formula & symmetry & system & functional & remark & result & experiment \\
\hline
15R-SiC & R3m & -1.6% uniaxial strain along [11-20] & Tersoff (force field) & without LO-TO splitting & ω_max(Γ) 1000 1/cm & unstrained SiC (15R, R3m): highest zone-centre phonon = 965 cm⁻¹ (Raman) \\
rhombohedral SnMgBr6 & R-3 & +3% biaxial strain in the (0001) plane, other dimensions held & LDA & - & calculated band gap Eg 1.1 eV & - \\
rhombohedral RhSrF6 & R-3 & - & N12 & - & DOS near EF (about ±0.2 eV) 0.962 states/eV per atom; degree of spin polarisation around EF -97.89 %; maximum atom-resolved spin moment 0.667 μB & - \\
tetragonal WLiRbO4 & I-4 & on the lattice of CsLiWO4 & HSE06 & - & average nearest-neighbour interatomic distance 2.002 Å; average distance from the Rb site to its 12 nearest neighbors 3.413 Å & - \\
orthorhombic BeSiP2 & Pna2_1 & - & HISS & - & bulk elastic modulus 106 GPa & - \\
hexagonal barium oxide & P6_3/mmc & - & DD-RSH-CAM & - & calculated band gap Eg 4.9 eV & BaO (Fm-3m): band gap = 4.2 eV (single crystal) \\
cubic AlRuSr2O6 & Fm-3m & - & LDA (VWN) & not the ground state & magnetic moment 0.1 μB per atom & - \\
cubic CoMoNbTi & F-43m & - & HSE06 & - & stiffness matrix element C44 81.36 GPa; maximum atom-resolved spin moment 1.737 μB; ν (Hill average) 0.286; longitudinal sound velocity vl (polycrystalline) 6.074 km s⁻¹; shear sound speed (polycrystalline) 3.326 km s⁻¹; Debye temperature from elastic constants 445.5 K & - \\
monoclinic ordered Fr2Se0.5S2.5 & Cm & - & PBEsol & - & bulk elastic modulus 13 GPa & - \\
orthorhombic InB3P2As2 & Amm2 & - & r2SCAN & - & minimum optical phonon frequency ω_min at the Γ point (imaginary modes negative) 59.23 1/cm & - \\
trigonal IrBaSiO6 & P312 & +2% uniaxial strain along [11-20] & HSE06 & doubtful & calculated band gap Eg 0.9 eV & - \\
monoclinic TlKS & P2_1/m & - & revPBE0 & - & minimum optical phonon frequency ω_min at the Γ point (imaginary modes negative) 41.28 1/cm & - \\
hexagonal InScS2 & P6_3/mmc & -3% biaxial strain in the (0001) plane & PET-OMAD-S (machine-learned potential) & without LO-TO splitting & ω_max(Γ) 369 1/cm & - \\
Mo3Au2 & I4/mmm & - & PBEsol+DMFT & - & maximum dynamically screened moment of a d shell in the paramagnetic state 0.128 μB; maximum instantaneous local moment of a d shell 1.785 μB; effective mass enhancement 1.117 & - \\
Heusler GaCo2Fe & - & +2.4% biaxial strain in the (001) plane & PET-OMat-S (machine-learned potential) & without LO-TO splitting & ω_max(Γ) 243 1/cm & - \\
trigonal silver aluminum selenide & P3m1 & +0.75% uniaxial strain along [1-100] & evGW0@r²SCAN & - & calculated band gap Eg 2.1 eV & unstrained AgAlSe2 (I-42d): band gap = 2.55 eV \\
monoclinic TiZrZnMgN4 & P2/m & - & AM05 & doubtful: it includes the strain energy of another functional's geometry & energy of mixing ΔE_mix (reference states: Mg2ZrTiN4 and Zn2ZrTiN4, both in space group P2/m) -9.239 meV atom⁻¹ & - \\
orthorhombic NiIrWV & Pmmm & - & r²SCAN+rVV10 & - & formation energy -0.3 eV atom⁻¹ & - \\
rhombohedral Mg6CdS7 & R3m & - & r2SCAN & without LO-TO splitting & ω_max(Γ) 420 1/cm & - \\
tetragonal In2AlMg & I-4m2 & +1.5% biaxial strain in the (001) plane & MACE-MPA-0 (machine-learned potential) & - & volume 23 Å³/atom & - \\
tetragonal ZnRu6Si & P4/mmm & - & LDA & - & formation energy 0.0 eV atom⁻¹ & - \\
In2GeS & R-3m & - & PET-OMat-S (machine-learned potential) & - & stiffness matrix element C44 22.43 GPa; ν (Hill average) 0.332; longitudinal sound velocity vl (polycrystalline) 3.626 km s⁻¹; shear sound speed (polycrystalline) 1.817 km s⁻¹; Debye temperature from elastic constants 211.9 K & - \\
Au4AgIn & C2/m & -0.8% uniaxial strain along [001] & PBEsol & - & DOS near EF (about ±0.2 eV) 0.311 states/eV per atom; E_strain 0.080 meV atom⁻¹; uniaxial tensile stress (negative in compression) -0.313 GPa & - \\
tetragonal Au2Cs3Cl & P4/mmm & - & PET-MAD-S 1.6 (machine-learned potential) & - & volume 38 Å³/atom & - \\